According to DFT-LDA, tetragonal PoCl2 (No. 123) (relaxed from Pmmm) has a bulk modulus of 53 GPa.
According to RPA@r²SCAN, monoclinic KCl2 (No. 12) has an energy of formation of -1.5 eV per atom.
According to DFT-LDA, ZrPt3Ge2Si2 (Pm) (on the lattice of ZrNi3Ge2Si2) has a density of states within about 0.2 eV of the Fermi level of 0.411 states/eV per atom.
According to rSCAN, rhombohedral K2InAsI6 (No. 146) (remark: doubtful: it includes the strain energy of another functional's geometry) has an energy of formation of -1.0 eV per atom.
At the MACE-MPA-0+D3(BJ) (machine-learned potential) level, trigonal Hg2Be4S3Se3 (No. 156) shows a bulk modulus of 79 GPa.
According to MACE-MPA-0 (machine-learned potential), orthorhombic TiWCo5RhAl4 (No. 47) has a shear modulus (Hill average) of 51.19 GPa, a Young's modulus (Hill average) of 141.7 GPa, a Poisson's ratio (Hill average) of 0.384, a longitudinal speed of sound in a polycrystal of 5.809 km/s, a transverse speed of sound in a polycrystal of 2.522 km/s and an elastic Debye temperature of 363.7 K.
At the vdW-DF2 level, tetragonal MgAg2SnSe4 (No. 121) (+1.5% biaxial (110) strain at constant perpendicular cell length) shows an energy relative to the unstrained cell of 3.419 meV/atom and a mean in-plane stress, positive in tension of 1.192 GPa.
According to r²SCAN, orthorhombic Cd2MnPN4 (No. 38) (lattice parameters set to Zn2MnPN4 values) has a bulk modulus of 309 GPa.
At the r²SCAN level, monoclinic Sr2TiIrO6 (No. 12) shows a mean distance from the Ti site to its 6 nearest neighbours of 1.944 Å.
At the MS0 level, cubic BaSrCrSnO6 (No. 216) (biaxially strained by +3% in the (001) plane) shows a net moment of 0.2 μB per atom.
At the HSE level, RuTiTaO6 (P42nm) (-1.5% biaxial strain in the (001) plane) shows a net moment of 0.1 μB per atom.
At the DFT-LDA level, monoclinic Ca2IrAlO6 (No. 12) (lattice parameters set to Ca2IrGaO6 values) shows a largest spin moment on one atom of 0.000 μB.
According to MACE-MPA-0 (machine-learned potential), orthorhombic BaPbHf2O6 (No. 25) (+6.75% shear deformation between [001] and [010]) has an energy relative to the unstrained cell of 15.66 meV/atom and a shear stress of 4.982 GPa.
At the AM05 level, orthorhombic MgHg2ZnTe4 (No. 25) shows a mean electron mass of 0.06 electron masses.
At the GGA-PBEsol level, Ta2CoIrGe2 (Pmc21) (remark: doubtful: the average over energy may be far from the value at the Fermi level itself, and can even change the other way) shows a density of states within about 0.4 eV of the Fermi level of 0.449 states/eV per atom.
At the r²SCAN+rVV10 level, trigonal Ti3VSe3Te5 (No. 156) shows a net moment of 0.1 μB per atom.
According to AM05, Pt5Cu2Al7 (Cmmm) has a density of states within about 0.4 eV of the Fermi level of 0.248 states/eV per atom.
At the rev-vdW-DF2 level, HfSnPt2S8 (P2/m) shows a mean electron mass of 0.46 electron masses.
When InVO4 (Cmcm) at ambient pressure is measured, the volume is 13.53 Å³/atom (diffraction). According to HSE, orthorhombic InVO4 (at 5 GPa) has a volume of 13 Å³ per atom.
At the GGA-PBEsol level, GdNbO4 (C2/c) (+1% uniaxial strain along [010]) shows a longest distance from Gd to its first shell of neighbours of 2.448 Å and a mean transverse strain of -0.219 %.
At the GGA-PBEsol level, orthorhombic Pd2P (No. 36) (remark: without LO-TO splitting) shows a top optical phonon of 394 cm⁻¹.
At the HSE level, tetragonal WCoNi2 (No. 139) (remark: doubtful: the average over energy may be far from the value at the Fermi level itself, and can even change the other way) shows a density of states within about 0.2 eV of the Fermi level of 0.453 states/eV per atom.
At the SevenNet-l3i5 (machine-learned potential) level, tetragonal La2Mn3ZnSi4 (No. 115) shows a lowest optical phonon at the zone centre (negative if imaginary) of 75.96 cm⁻¹.
Experimentally, unstrained As2S3 (monoclinic alpha (orpiment), P21/c) has a band gap of 2.7 eV (optical absorption). At the rev-vdW-DF2 level, orpiment (As2S3) (No. 14) (biaxially strained by -1% in the (010) plane) shows a computed band gap of 1.5 eV.